[PET-MAD-S 1.6 (machine-learned potential)] tetragonal SnZnPb2Te4 (P4/mmm), 1 GPa: average volume per atom = 31.2 Å3/atom
[PET-OMat-S (machine-learned potential)] orthorhombic GaAl2Zn3Co6 (Cmmm): average volume per atom = 11.8 Å3/atom
[MACE-MPA-0+D3(BJ) (machine-learned potential)] rhombohedral Sb2Se2Te (R-3m), 1 GPa: average volume per atom = 27.2 Å3/atom [experiment: Sb2Se2Te (R3m) at ambient pressure: volume = 28.79 Å³/atom (diffraction)]
[MACE-MPA-0 (machine-learned potential)] monoclinic InCdLiSe3 (Cm), (010) biaxial strain, ε = +1%: average volume per atom = 28.3 Å3/atom
[rVV10] trigonal MoW2NbS8 (P3m1), under uniaxial strain of -2.4% in the [1-100] direction: average volume per atom = 18.7 Å3/atom
[HISS+SOC] monoclinic Ag5Y (C2/m): average volume per atom = 19.6 Å3/atom
[PBEsol] rhombohedral Al3YB4O12 (R32), 16 GPa: average volume per atom = 8.4 Å3/atom [experiment: Al3YB4O12 (R32) at ambient pressure: volume = 9.03 Å³/atom (diffraction)]
[r2SCAN] monoclinic Co2WTa (P2_1/m): average volume per atom = 13.5 Å3/atom
[PBEsol] tetragonal Ag2Y3La (P4/mmm): average volume per atom = 26.3 Å3/atom
[rVV10] Pb2Sb2S3Po2 (P-3m1): average volume per atom = 30.2 Å3/atom
[PET-MAD-S 1.6 (machine-learned potential)] orthorhombic V2Ni4Ge5 (Ibam), under uniaxial strain of +1% in the [100] direction: average volume per atom = 13.8 Å3/atom
[r2SCAN] monoclinic PdTe5 (C2/m): average volume per atom = 29.9 Å3/atom
[r2SCAN] rhombohedral Ga3InSb3As7 (R3m) (remark: doubtful: it relaxed to a cell whose proportions differ from the given one's by over 8%): average volume per atom = 29.3 Å3/atom
[r2SCAN+D3(BJ)] rhombohedral CGa4Br6O (R3m), 1 GPa: average volume per atom = 27.2 Å3/atom
[MACE-MPA-0 (machine-learned potential)] cubic Zn2Ge (Fm-3m): average volume per atom = 18.3 Å3/atom
[MACE-MPA-0 (machine-learned potential)] orthorhombic Ga2Sc (Cmcm) (remark: doubtful: it relaxed to a cell whose proportions differ from the given one's by over 8%): average volume per atom = 18.4 Å3/atom [experiment: Ga2Sc (Imma): volume = 18.06 Å³/atom (diffraction)]
[PBEsol] MoMnFeZn (F-43m): average volume per atom = 12.1 Å3/atom
[MS2] Co2CrGe Heusler alloy, (110) biaxial strain, ε = -3%: average volume per atom = 11.0 Å3/atom
[LDA] tetragonal SiS2 (P4_2/nmc): average volume per atom = 19.8 Å3/atom [experiment: SiS2 (I-42d): volume = 21.34 Å³/atom (diffraction)]
[optB88-vdW] tetragonal Sb2InSn (P4/mmm), (001) biaxial strain, ε = -2%: average volume per atom = 29.4 Å3/atom
[PBEsol] cubic PtSbS (P2_13), 2 GPa: average volume per atom = 19.3 Å3/atom
[MACE-MPA-0 (machine-learned potential)] orthorhombic Mo3CAs (Cmcm): average volume per atom = 13.2 Å3/atom
[MACE-MPA-0 (machine-learned potential)] hexagonal Mn3GeN2 (P6_3/mmc): average volume per atom = 10.5 Å3/atom
[r2SCAN+D3(BJ)] CaTiH6 (R-3m): average volume per atom = 9.3 Å3/atom